{"formula": "O2 Sn1", "sg": "P3221, trigonal", "xc": "PBE", "bulk modulus B0 [GPa]": 16, "measured": "O2 Sn1 (P42/mnm): bulk modulus 212.3 GPa (adiabatic)"}
{"formula": "Ge1 Si3", "sg": "P3m1, trigonal", "case": "[0001] axis strained uniaxially by -1.6%", "xc": "GW (G₀W₀@PBE)", "theoretical direct band gap [eV]": 1.061}
{"formula": "rock-salt InN", "xc": "PBE", "cell length a [Å]": 4.699, "theoretical density [g/cm³]": 8.246, "average nearest-neighbor distance [Å]": 2.350, "measured": "InN (wurtzite, P63mc): density 6810 kg/m³ (300 K)"}
{"formula": "rock-salt ZrC", "sg": "Fm-3m", "xc": "RPBE", "density of states at the Fermi energy [states/eV per atom]": 0.155, "avg. Fermi velocity vF [10⁵ m/s]": 5.425, "G_VRH [GPa]": 160.2, "isotropic Young's modulus in the Voigt–Reuss–Hill (VRH) scheme [GPa]": 384.9, "elastic tensor component C11 [GPa]": 442.3, "elastic tensor component C12 [GPa]": 101.4, "measured": "shear modulus 172 GPa (single crystal, 298 K, carbon-deficient, C/Zr 0.94-0.89), Young's modulus 400 GPa (ceramic, typical value), C11 472 GPa (cubic, single crystal, 298 K), C12 100 GPa (rock salt (B1))"}
{"formula": "alpha-LiH2N", "case": "biaxially strained by -4.5% in the (110) plane", "xc": "r²SCAN", "remark": "without LO-TO splitting", "highest optical phonon frequency at Γ [cm-1]": 3530, "measured": "unstrained LiH2N (tetragonal lithium amide, I-4): highest zone-centre phonon 3324 cm⁻¹ (powder, Raman microscopy)"}
{"formula": "Cd2 S3 Zn1", "sg": "Imm2, orthorhombic", "xc": "LDA", "bulk modulus B0 [GPa]": 71}
{"formula": "InGaAs2", "sg": "Cm", "case": "-1% biaxial strain in the (001) plane", "xc": "PET-MAD-S 1.6 (machine-learned potential)", "total energy per atom referenced to zero strain [meV atom⁻¹]": 1.932, "average in-plane normal stress (+ tensile, − compressive) [GPa]": -1.225}
{"formula": "Mg1 N2 Sn1", "sg": "R3m, rhombohedral", "xc": "PBEsol", "min. optical phonon freq. at Γ (imag. as negative) [cm-1]": 118.9}
{"formula": "ZrMoN2", "sg": "P-6m2", "xc": "r²SCAN", "cell length a [Å]": 3.641, "unit-cell parameter c [Å]": 4.473, "theoretical density [g/cm³]": 6.956, "average nearest-neighbor distance [Å]": 2.102}
{"formula": "Al1 Ga2 P3", "sg": "P3m1, trigonal", "xc": "PET-OMAD-S (machine-learned potential)", "atomic volume [Å³/atom]": 20.2}
{"formula": "In1 N6 Sc5", "sg": "P2/m, monoclinic", "xc": "PET-OMAD-S (machine-learned potential)", "remark": "without LO-TO splitting", "highest optical phonon frequency at Γ [cm-1]": 638}
{"formula": "Hf1 Se2 Sn1 Te2", "sg": "Pm, monoclinic", "case": "biaxially strained by +2.4% in the (100) plane", "xc": "rev-vdW-DF2", "atomic volume [Å³/atom]": 29.5}
{"formula": "As2 In5 P3", "sg": "Imm2, orthorhombic", "xc": "PET-OMAD-S+D3(BJ) (machine-learned potential)", "remark": "without LO-TO splitting", "highest optical phonon frequency at Γ [cm-1]": 342}
{"formula": "Hf1 O2 S3 Se1 Zr1", "case": "two-dimensional crystal, under an in-plane biaxial strain of -2%", "xc": "PBEsol", "me* [m_e]": 0.79}
{"formula": "O4 Si1 Ti1", "sg": "I-4, tetragonal", "xc": "PBEsol", "G_VRH [GPa]": 25.29, "isotropic Young's modulus in the Voigt–Reuss–Hill (VRH) scheme [GPa]": 69.97, "elastic tensor component C11 [GPa]": 138.3, "elastic tensor component C12 [GPa]": 70.85, "elastic tensor component C13 [GPa]": 89.67}
{"formula": "Al1 B5 N6", "sg": "P-62m, hexagonal", "case": "+3% uniaxial deformation along [1-100], cell otherwise fixed", "xc": "HSE06@PBE", "theoretical E_gap [eV]": 5.10}
{"formula": "wurtzite ZnTe", "sg": "P63mc", "case": "+1.5% biaxial strain in the (0001) plane", "xc": "PBE0@PBE", "theoretical E_gap [eV]": 2.87, "measured": "ZnTe (P63mc): band gap 2.3 eV (nanostructure, micro-photoluminescence of single nanowires at room temperature)"}
{"formula": "I2 Sn1", "case": "two-dimensional crystal", "xc": "HSE06", "electron affinity χ [eV]": 3.56}
{"formula": "Al1 Ga1 O6 Sc2", "sg": "R3, rhombohedral", "case": "applied [0001]–[1-100] shear of +0.75%", "xc": "PBE", "remark": "doubtful", "me* [m_e]": 2.32}
{"formula": "Ge1 Si5", "sg": "C2/m, monoclinic", "case": "[001] axis strained uniaxially by -1%", "xc": "Tersoff (force field)", "atomic volume [Å³/atom]": 20.3}
{"formula": "H1 Na1 O4 Se1", "sg": "P21/c, monoclinic", "xc": "r²SCAN", "me* [m_e]": 0.63}
{"formula": "In1 N2 Sc1", "sg": "P3m1, trigonal", "xc": "PW91", "remark": "doubtful: it includes the strain energy of another functional's geometry", "E_form [eV atom⁻¹]": -0.82}
{"formula": "Ca1 Cd2", "sg": "I4/mmm, tetragonal", "xc": "MS2", "density of electronic states g(E) within roughly 0.2 eV on either side of the Fermi level [states/eV per atom]": 0.401, "avg. Fermi velocity vF [10⁵ m/s]": 8.332}
{"formula": "InBiGaAlSb4", "sg": "Ama2", "xc": "PET-OMAD-S (machine-learned potential)", "E_form [eV atom⁻¹]": 0.05}